First-principles data

Cs4Au2SbP (space group Amm2) | PET-OMat-S (machine-learned potential) | incompressibility: 13 GPa
YAlTa2O8 (space group P2) | MACE-MPA-0 (machine-learned potential) | heat of formation: -3.2 eV atom⁻¹
InAs7O12 (space group P1) | DD-r²SCANH | calculated minimum direct band gap: 4.129 eV
Ir2Pt3 (space group R-3m) | r²SCAN | heat of formation: 0.0 eV atom⁻¹
Cr3B4 (space group Immm), -2.4% [001] uniaxial strain, lateral dimensions fixed | PET-MAD-S 1.6 (machine-learned potential) | total energy per atom referenced to zero strain: 8.481 meV atom⁻¹ | uniaxial stress σ (positive in tension): -14.93 GPa
LaFeO3 (space group P4/mbm) | HSE (remark: doubtful: it includes the strain energy of another functional's geometry) | heat of formation: -2.7 eV atom⁻¹; vs observed: LaFeO3 (Pnma): formation enthalpy -1374 kJ/mol (298 K)
Hf2Ir3Ni3 (space group Pmmm), ε_biax = +0.75% in the (010) plane | r²SCAN | cell volume per atom: 14 Å^3/atom
K2NiF4-type Ba2SnO4 | rigid-ion Morse (force field) | cell volume per atom: 16 Å^3/atom; vs observed: volume 16.17 Å³/atom (diffraction)